First-principles data

Q: What does r2SCAN+rVV10 give for LiCrGe2O6 (P21/c) (remark: in its own antiferromagnetic order)?
A: The magnetization M is 0.00 μB per atom.

In experiments on BaB6 (Pm-3m), the formation enthalpy is -79.6 kcal/mol (298 K).
Q: What does r2SCAN+D4 give for barium hexaboride (No. 221)?
A: The enthalpy of formation is -0.51 eV per atom.

Experimentally, Cs2AgF4 (Cmce) has a saturation moment per atom of 0.1286 μB (saturation magnetization).
Q: What does r2SCAN-L give for Cs$_2$AgF$_4$ (No. 64)?
A: The magnetization M is 0.14 μB per atom.

In the lab, FeSb2O4 (P42/mbc) shows a = 8.61, c = 5.93 Å (schafarzikite).
Task: estimate the DFT (r2SCAN) result for FeSb$_2$O$_4$ (No. 135).
Answer: cell length a 8.658 angstrom and lattice parameter c 5.882 angstrom

In the lab, Na (Im-3m) shows a C44 of 4.2 GPa (300 K).
Task: estimate the DFT (PBE) result for sodium (No. 229).
Answer: elastic stiffness constant C$_{33}$ 8.8 GPa, elastic stiffness constant C$_{44}$ 6.2 GPa and elastic stiffness constant C$_{66}$ 6.2 GPa

In experiments on RbF (Fm-3m), the zone-centre LO phonon is 286 cm⁻¹ (NaCl structure, 80 K, inelastic neutron scattering).
Task: estimate the r2SCAN+D4 result for rock-salt RbF (Fm-3m).
Answer: top Γ-point phonon frequency ν$_{max}$ with the long-range dipole-dipole (LO-TO) correction 275 1/cm and ν$_{LO}$(Γ) 275 1/cm

When ThO2 (Fm-3m) is measured, the C44 is 79 GPa (fluorite, single crystal, 298 K).
Task: estimate the DFT-LDA result for thoria (No. 225).
Answer: elastic stiffness constant C$_{33}$ 386 GPa, elastic stiffness constant C$_{44}$ 86.3 GPa and elastic stiffness constant C$_{66}$ 86.3 GPa

Experimentally, LiBr (Fm-3m) has a C44 of 19.3 GPa (295 K).
Q: What does PBE0 give for rock-salt lithium bromide (No. 225)?
A: The elastic stiffness constant C$_{33}$ is 44.6 GPa, the elastic stiffness constant C$_{44}$ is 20.5 GPa and the elastic stiffness constant C$_{66}$ is 20.5 GPa.